According to r²SCAN, YScAu2Ge2 [P3m1] (-0.8% biaxial strain in the (0001) plane) (remark: doubtful: the average over energy may be far from the value at the Fermi level itself, and can even change the other way) has an electronic density of states near the Fermi level (within about 0.2 eV) of 0.386 states/eV per atom. At the MACE-MPA-0 (machine-learned potential) level, PtCu3 [Pm-3m] shows a V/N of 13.0 A^3/atom. According to HISS, InLuZn [P-62m] (remark: doubtful) has an electronic density of states near the Fermi level (within about 0.2 eV) of 0.212 states/eV per atom. At the LDA (VWN) level, Na2LaBiSe4 [P2/m] shows a m_h* (harmonic average over directions) of 0.480 m_0. At the r²SCAN level, Zr3Ag2PdAl3 [P-62m] shows an electrical resistivity at 300 K of 51.5 μΩ cm. According to r²SCAN, BaGeAs2O8 [C2/m] ((001) in-plane biaxial strain of -1%) has a relative change in the (001) interplanar spacing of 0.541 %. At the r²SCAN level, CaO3 [Aea2] shows a lattice parameter a of 5.656 Å, a b-axis lattice constant of 6.080 Å, a c-axis lattice parameter of 5.607 Å, a density ρ of 3.034 g/cm^3, a mean nearest-neighbor separation of 1.676 Å and an average O nearest-neighbor distance of 1.447 Å. According to LDA, BiSbS2F2 [Pmn21] (remark: doubtful: the cell and its end members may not have kept one structure) has a mixing enthalpy with respect to Pnma BiSF and Pnma SbSF of 2.842 meV per atom. At the r²SCAN level, MgHg3SeSTe2 [Pm] (remark: without LO-TO splitting) shows an ω_max(Γ) of 303 1/cm. At the PET-OMAD-S (machine-learned potential) level, IrRhZn4Si2 [P-6m2] shows a lowest optical-branch frequency at the BZ center (negative for an imaginary mode) of 76.32 1/cm. At the MACE-MPA-0 (machine-learned potential) level, Pb4S3Te [Cmmm] shows a maximum phonon frequency at Γ (simulation cell) of 183.4 1/cm. At the r²SCAN+rVV10 level, SrRu2O6 [P-31m] ((10-10) in-plane biaxial strain of -1.6%) shows a strain energy of 2.645 meV per atom and an average in-plane stress (tensile positive) of -2.047 GPa. At the r²SCAN level, In2Al4N3As3 [P3m1] shows a density ρ of 4.706 g/cm^3, a mean nearest-neighbor separation of 2.137 Å, a lattice parameter a of 3.668 Å, a c-axis lattice parameter of 18.31 Å and a mean distance between the In site and its first-shell neighbors of 2.198 Å. According to HSE12s, Ta5Nb [Cmmm] has an electronic density of states near the Fermi level (within about 0.2 eV) of 1.090 states/eV per atom. According to HSE, TiGa [P4/mmm] (same cell size and shape as TiAl) has a calculated energy gap of 0.00 eV. According to rVV10, Sn3S2Se4 [P3m1] has a heat of formation of -0.36 eV/atom. At the r²SCAN+rVV10 level, Ti2PdFeZn2In2 [P-4m2] (remark: doubtful) shows a V/N of 15.8 A^3/atom. According to r²SCAN+D3(BJ), WMo2S2Se4 [Cm] (+2.4% [010] uniaxial strain) has a strain energy of 6.297 meV per atom and a uniaxial stress (tension positive) of 4.172 GPa. At the PBEsol+DMFT level, infinite-layer SrCuO2 shows a largest paramagnetic-state d-shell local moment at long times of 0.149 μB, a largest instantaneous d-shell magnetic moment of 0.747 μB and an effective mass enhancement of 1.561. At the HSE level, V3Mo3N4 [P4mm] shows an electronic density of states near the Fermi level (within about 0.2 eV) of 0.302 states/eV per atom. According to r²SCAN, Li6BiSb [P4/mmm] has a V/N of 18.0 A^3/atom. According to r²SCAN, Mg2Hf2GeO8 [C2] has a V/N of 11.9 A^3/atom. According to GGA-PBEsol, wurtzite AlN [P63mc] (-1% [0001] uniaxial strain) has a V/N of 10.4 A^3/atom. When unstrained AlN (P63mc) is measured, the volume is 10.43 Å³/atom (diffraction). At the MS-B86bl level, KSe8 [I-4m2] (remark: doubtful: it relaxed to a cell whose proportions differ from the given one's by over 8%) shows a V/N of 43.0 A^3/atom.